Simulation summary

When AuGa2 (Fm-3m) is measured, a = 6.095 Å (cubic). When AuGa2 [Fm-3m, #225] is calculated with AM05, the lattice parameter a is 6.077 angstrom.
In the lab, HgIn2Te4 (I-42m) shows an electronic permittivity of 8.53 (defect stannite, single crystal, along c, 300 K, infrared reflectivity). When defect stannite HgIn2Te4 (r2SCAN+rVV10 optimized structure) is calculated with r2SCAN+rVV10 with independent particles and G0W0's gap, the ion-clamped dielectric constant is 9.31.
We ran LAK on orthorhombic SrBi2Nb2O9 (remark: without LO-TO splitting) and found that its highest Γ-point phonon frequency is 868 cm-1.
Measurements on As2S3 (P21/c) find a band gap of 2.7 eV (monoclinic alpha (orpiment), optical absorption). We ran G₀W₀@PBE on orpiment (As2S3) [P21/c] (on the r2SCAN+rVV10 structure) and found that its computed electronic band gap is 2.77 eV.
Measurements on Ti2GaN (P63/mmc) find a bulk modulus of 189 GPa (hexagonal, fit to compression data up to about 50 GPa). We ran HSE06+D3 on Ti2GaN [P63/mmc, #194] and found that its K_0 is 199 GPa.
Measurements on Ba4Ag3Ge20 (Pm-3n) find a Debye temperature of 231 K (type-I clathrate, diffraction, powder XRD ADPs). When Ba4Ag3Ge20 [Pm-3n, #223] is calculated with vdW-DF2, the longitudinal sound speed c_l is 3.24 km s⁻¹, the shear wave velocity is 1.54 km s⁻¹ and the θ_D is 170 K.
When Cr3Si-type Nb3Al is calculated with rev-vdW-DF2, the atomic volume is 17.3 A^3/atom.
In the lab, Hg3AsS4Cl (P63mc) shows a band gap of 2.41 eV (optical absorption). When Hg3AsS4Cl [P63mc, #186] (structure relaxed at the r²SCAN level) is calculated with r2SCANh, the computed electronic band gap is 2.31 eV.
In the lab, CoSi (P213) shows a C11 of 345.3 GPa (single crystal, 300 K) and a C12 of 133.2 GPa (single crystal, 6.5 K, sound velocities). When B20 CoSi [P213, #198] is calculated with rev-vdW-DF2, the shear modulus of a randomly oriented polycrystal is 117 GPa, the orientation-averaged Young's modulus is 298 GPa, the isotropic Poisson ratio ν is 0.276, the elastic stiffness constant C11 is 370 GPa, the elastic stiffness constant C12 is 148 GPa and the elastic stiffness constant C13 is 148 GPa.
When SnSe2 (P-3m1) is measured, the formation enthalpy is -124.7 kJ/mol (298 K). When 1T-SnSe2 [P-3m1, #164] is calculated with revPBE+D3, the formation energy from the elements is -0.37 eV/atom.
Measurements on CuCl (F-43m) find a highest zone-centre phonon of 166 cm⁻¹ (4.2 K, inelastic neutron scattering). We ran MS2 on zinc-blende CuCl [F-43m] (remark: without LO-TO splitting) and found that its highest Γ-point phonon frequency is 148 cm-1.
In experiments on TiO2 (I41/amd), the band gap is 3.2 eV (anatase). We ran revPBE+D3 on anatase (TiO2) and found that its computed electronic band gap is 2.09 eV.
Measurements on CaS (Fm-3m) find a zone-centre LO phonon of 342 cm⁻¹. When rock-salt CaS [Fm-3m] is calculated with r2SCANh, the ω_max(Γ) with LO-TO splitting is 354 cm-1 and the long-wavelength LO phonon frequency ω_LO is 354 cm-1.
In the lab, CdF2 (Fm-3m) shows a refractive index of 1.55 (at 589 nm). When cubic CdF2 is calculated with DFT-PBEsol (remark: of the electrons alone, at long wavelengths), the refraction index is 1.71 and the refractive index anisotropy (Δn) is 0.000.
Experimentally, RbCuZrS3 (Cmcm) has a band gap of 1.44 eV (diffuse reflectance). We ran HISS on RbCuZrS3 [Cmcm, #63] (structure relaxed at the r²SCAN level) and found that its computed electronic band gap is 1.87 eV.
As measured, ZnCr2Se4 (Fd-3m) has an ordered moment of 3.04 μB (for Cr, at 1.5 K, by neutron diffraction, on a powder). When spinel ZnCr2Se4 is calculated with optB86b-vdW, the Cr spin moment is 2.82 Bohr magnetons.
Experiment gives ScPd (Pm-3m) a = 3.283 Å (experimental lattice constant quoted from earlier work). When B2 ScPd is calculated with vdW-DF-cx, the lattice parameter a is 3.270 angstrom.
When BiO(IO3) [Pca21, #29] is calculated with B3LYP, the formation energy from the elements is -0.64 eV/atom.
When InAs (F-43m) is measured, the highest zone-centre phonon is 217.4 cm⁻¹ (zincblende, 300 K, polarized micro-Raman). We ran MS2 on InAs (remark: without LO-TO splitting) and found that its highest Γ-point phonon frequency is 209 cm-1.
In experiments on TaB2 (P6/mmm), the shear modulus is 228 GPa (powder) and the Young's modulus is 550 GPa. When AlB2-type TaB2 [P6/mmm, #191] is calculated with DFT-PBEsol, the shear modulus of a randomly oriented polycrystal is 211 GPa, the orientation-averaged Young's modulus is 520 GPa, the isotropic Poisson ratio ν is 0.229, the elastic stiffness constant C11 is 626 GPa, the elastic stiffness constant C12 is 147 GPa and the elastic stiffness constant C13 is 216 GPa.
Experimentally, KBH4 (P42/nmc) has a volume of 12.01 Å³/atom (diffraction). When tetragonal KBH4 is calculated with rVV10, the atomic volume is 11.6 A^3/atom.
As measured, NdB4 (P4/mbm) has a volume of 10.56 Å³/atom (diffraction). We ran DFT-PBEsol on NdB4 [P4/mbm, #127] and found that its atomic volume is 10.6 A^3/atom.
Experiment gives AgGaTe2 (I-42d) a = 6.288, c = 11.94 Å. We ran PBE+D3 on chalcopyrite AgGaTe2 and found that its lattice parameter a is 6.316 angstrom and its c is 12.108 angstrom.
We ran r2SCAN+D4 on δ-MoN [P63mc, #186] and found that its magnetization M is 0.00 μB per atom.
When Mn2B (I4/mcm) is measured, the volume is 9.29 Å³/atom (diffraction). We ran DFT (LDA) on tetragonal Mn2B [I4/mcm, #140] and found that its atomic volume is 8.3 A^3/atom.
Experiment gives MgV2O6 (C2/m) a = 9.279, b = 3.502, c = 6.731 Å (powder, X-ray diffraction, on the paper's own axes). When brannerite-type MgV2O6 [C2/m] is calculated with optB88-vdW, the lattice parameter a is 9.391 angstrom, the unit cell dimension b is 3.456 angstrom, the c is 6.796 angstrom and the lattice parameter β is 112.35 °.
In the lab, AgInSe2 (I-42d) shows a = 6.102, c = 11.69 Å (chalcopyrite, 298 K). When chalcopyrite AgInSe2 [I-42d, #122] is calculated with rVV10, the lattice parameter a is 6.231 angstrom and the c is 12.069 angstrom.
We ran AM05 on alpha-Mg3Bi2 [P-3m1] and found that its atomic volume is 27.7 A^3/atom.
We ran G₀W₀@HSE06 on Mg3Sb2 [P-3m1] (on the r2SCAN+rVV10 structure) and found that its computed minimum vertical gap between the valence and conduction bands is 2.10 eV.
We ran DFT-r2SCAN on pyrite-type RhSe2 and found that its formation energy from the elements is -0.46 eV/atom.
When TaCl3 (cubic) is measured, the formation enthalpy is -552.3 kJ/mol (298 K). When TaCl3 [C2/m, #12] is calculated with PBE0, the formation energy from the elements is -1.34 eV/atom.
We ran RPBE on NaSmP2S6 [P21/c, #14] and found that its lattice parameter a is 12.416 angstrom, its unit cell dimension b is 7.510 angstrom, its c is 11.353 angstrom and its lattice parameter β is 110.61 °.